| formula | space group | system | functional | remark | ΔHf [eV per atom] | experiment |
|---|---|---|---|---|---|---|
| Ta5MoC3N3 | Imm2 | - | GGA-PBE | doubtful: it includes the strain energy of another functional's geometry | -0.8 | - |
| Pb2HgSeTe2 | P3m1 | - | GGA-PBE | doubtful: it includes the strain energy of another functional's geometry | -0.2 | - |
| In3Ga2AlN6 | Cm | - | SevenNet-0 (machine-learned potential) | - | -0.3 | - |
| Pt2Y | Fd-3m | - | DFT-LDA | - | -1.1 | - |
| Sr2CeWS6 | P4/mmm | - | GGA-PBEsol | - | -1.2 | - |
| hexagonal ZnSe | - | - | r2SCAN meta-GGA | - | -0.8 | ZnSe (cubic, F-43m): formation enthalpy = -0.871 eV/atom |
| LiInBr4 | Cmmm | - | SevenNet-0+D3(BJ) (machine-learned potential) | - | -1.3 | - |
| Hf3NbN4 | C2/m | 46% unlike-species pairs, C2/m ordering | PET-MAD-S 1.6 (machine-learned potential) | - | -1.8 | - |
| ScTi4TaGa8 | C2/m | - | GGA-PBE | - | -0.4 | - |
| GeSi2C2Sn | Imm2 | - | GGA-PBEsol | doubtful: it includes the strain energy of another functional's geometry | 0.3 | - |
| Ni2ReSn | Fm-3m | - | DFT-LDA | doubtful | 0.3 | - |
| 2H-VSe2 | - | - | DFT-LDA | doubtful: it includes the strain energy of another functional's geometry | -0.7 | - |
| CTi3O8 | P3m1 | - | RPBE | doubtful: it includes the strain energy of another functional's geometry | -2.3 | - |
| CuSbS2 | R-3m | - | MS2 | doubtful: it includes the strain energy of another functional's geometry | -0.1 | CuSbS2 (Pnma): formation enthalpy = -126.9 kJ/mol (powder, 298 K, EMF with a Cu+ solid electrolyte) |
| AuPdSn2 | P-3m1 | - | r²SCAN+rVV10 | doubtful: it includes the strain energy of another functional's geometry | -0.4 | - |
| ordered Si0.5Ge0.5 | P63/mmc | - | AM05 | - | 0.3 | - |